## Co5Pt2Cu (P3m1), +1.5% (0001) biaxial strain
PET-OMat-S (machine-learned potential) results
average volume per atom: 13 A^3/atom

## LaPd3B (Pm-3m), at a pressure of 8 GPa
PET-MAD-S 1.6 (machine-learned potential) results
average volume per atom: 16 A^3/atom
experimental value: LaPd3B (Pm-3m) at ambient pressure: volume = 15.13 Å³/atom (diffraction)

## rock-salt CaO
rigid-ion Morse (force field) results
polycrystalline P-wave velocity: 7.797 km s⁻¹
polycrystalline shear wave velocity: 4.389 km s⁻¹
ΘD (elastic): 609.0 K
experimental value: longitudinal speed of sound = 7.933 km/s (rock salt, 273 K, Hill average of single-crystal constants, ultrasonic pulse), transverse speed of sound = 4.92 km/s (rock salt, 298 K, Hill average of single-crystal constants, ultrasonic pulse), Debye temperature = 673 K (rock salt, 298 K, from elastic constants, Hill average, pulse ultrasonics)

## InGaAl2Sb4 (P1), Cm ordering, 46% unlike pairs
DFT (r2SCAN) results
a: 4.426 Å
cell parameter along the b axis: 7.654 Å
unit-cell parameter c: 7.684 Å
D_calc: 4.908 g/cc
mean nearest-neighbour distance: 2.682 Å

## fcc Al
DFT-PBE results
average volume per atom: 16 A^3/atom
experimental value: volume = 16.60 Å³/atom (diffraction)

## LaPt2GeSi (Pmm2)
DFT (r2SCAN) results
remark: doubtful: it includes the strain energy of another functional's geometry
formation enthalpy: -1.1 eV/atom

## In5N2Sb3 (I-4m2), -0.8% biaxial strain in the (001) plane
DFT-PBE results
density of electronic states g(E) within roughly 0.2 eV on either side of the Fermi level: 0.395 states/eV per atom
strain energy: 0.539 meV per atom
average in-plane normal stress (+ tensile, − compressive): -0.323 GPa

## CsCl-type LiAu (Pm-3m)
PW91 results
average volume per atom: 15 A^3/atom

## gamma-HMnO2, at a pressure of 16 GPa
PBE+U results
average volume per atom: 8 A^3/atom
experimental value: HMnO2 (P21/c) at ambient pressure: volume = 8.45 Å³/atom (diffraction)

## PbZrO3 (P4mm)
DFT-PBE results
remark: without LO-TO splitting
top zone-centre optical mode: 536 cm-1

## B3N2P (Imm2), -1.6% uniaxial strain along [100]
DFT (r2SCAN) results
CBM effective mass: 0.32 mₑ

## ordered ZnS0.5Se0.5 (P3m1)
revPBE+D3 results
theoretical min. direct gap: 1.721 eV

## Au5Pd3Sn8 (P-3m1), -0.75% (0001) biaxial strain
PET-MAD-S 1.6 (machine-learned potential) results
average volume per atom: 22 A^3/atom

## MnZn (Pm-3m)
DFT-PBEsol results
average volume per atom: 13 A^3/atom
experimental value: volume = 14.47 Å³/atom (diffraction)

## GaBAs2 (R3m)
HSE06@PBE results
theoretical min. direct gap: 0.997 eV

## Ni3Sn2Bi2 (C2/m), -1% (010) biaxial strain
DFT (r2SCAN) results
strain energy: 1.591 meV per atom
average in-plane normal stress (+ tensile, − compressive): -1.394 GPa